DFT results

[SevenNet-0 (machine-learned potential)] Ru3Al2Si [P4/mmm]: K0 = 212 GPa
[PBEsol] V4FeMo3 [Fmmm]: average volume per atom = 13 A^3/atom
[HSE06] CsAlTe2 [Ama2]: calculated VBM–CBM gap = 2.7 eV
[HSE06] HfScCoNi [Amm2]: lowest ω_opt(Γ) (< 0 if imaginary) = 122.9 cm^-1
[SevenNet-0+D3(BJ) (machine-learned potential)] YInGe2O7 [C2]: average volume per atom = 14 A^3/atom
[Stillinger-Weber (force field)] ZnTe [P42/mnm]: lowest ω_opt(Γ) (< 0 if imaginary) = 25.93 cm^-1
[MACE-MPA-0 (machine-learned potential)] weberite-type Y3TaO7 [C222_1]: average volume per atom = 14 A^3/atom [experiment: volume = 13.17 Å³/atom (diffraction)]
[HSEsol] NaSrInF6 [P312], 10 GPa: calculated VBM–CBM gap = 7.9 eV
[PBEsol] ordered MgSi0.5Ge0.5As2 [I-4]: Debye temperature derived from elastic moduli = 297.7 K
[OFR2] LiCaRuGa3 [R3m], ε_biax = -0.75% in the (0001) plane: density of electronic states g(E) within roughly 0.2 eV on either side of the Fermi level = 0.604 states/eV per atom
[DD-RSH-CAM] Ga2AlAs3 [C222]: calculated minimum direct energy gap = 1.824 eV
[HSE06+BSE] calcium tungstate (CaWO4) [P2/c]: binding energy of the lowest zero-momentum exciton = 1.402 eV, optical gap (lowest bright exciton) = 3.663 eV, index of refraction n at a wavelength of 589 nm accounting for electron-hole attraction = 2.141 [experiment: CaWO4 (scheelite, I41/a): refractive index = 1.918 (at 589 nm)]
[LDA (VWN)] TiMoSiGe [Pmm2]: calculated VBM–CBM gap = 0.0 eV
[HSE06] LiFeBr4 [I-4] (remark: without LO-TO splitting): highest phonon wavenumber at q = 0 (without LO–TO splitting) = 301 cm^-1
[MS2] HfAuAl [F-43m] (remark: doubtful): directional harmonic mean hole mass ⟨1/mh*⟩⁻¹ = 1.066 mₑ
[EAM (force field)] Au3Pd [Pmm2]: average volume per atom = 16 A^3/atom
[TASK] NaY2AgSe4 [P2/m], 2 GPa: calculated VBM–CBM gap = 2.5 eV
[r²SCAN+SOC] eta-AuSn4 [Ccce], ε_biax = -1.6% in the (010) plane: average volume per atom = 25 A^3/atom [experiment: unstrained AuSn4 (Aea2): volume = 24.84 Å³/atom (diffraction)]
[PBEsol] SrCuSn2Si [I4mm], constrained to the SrPtSn2Si lattice: density of electronic states g(E) within roughly 0.2 eV on either side of the Fermi level = 0.232 states/eV per atom
[HSEsol] Rb2MgCdF6 [Fm-3m], +0.75% biaxial strain in the (001) plane: calculated minimum direct energy gap = 7.123 eV
[SevenNet-l3i5 (machine-learned potential)] CsK2ScP2O8 [P-3m1]: enthalpy of formation = -2.6 eV/atom
[r²SCAN] ordered Ga0.875Al0.125N [P3m1]: length of lattice vector a = 3.173 angstrom, unit-cell parameter c = 20.64 angstrom, crystal density = 5.784 g/cc, average distance from each atom to its closest neighbor = 1.934 angstrom
[HSE06] Hf2ZrC2 [R-3m]: average volume per atom = 15 A^3/atom
[PBEsol] Ba2O5I [C2]: average volume per atom = 21 A^3/atom